When LaFeO3 (Pnma) is measured, the formation enthalpy is -1351 kJ/mol (compiled experimental thermochemistry). PBE0 predicts that lanthanum orthoferrite (LaFeO3) has a formation enthalpy of -2.8 eV/atom.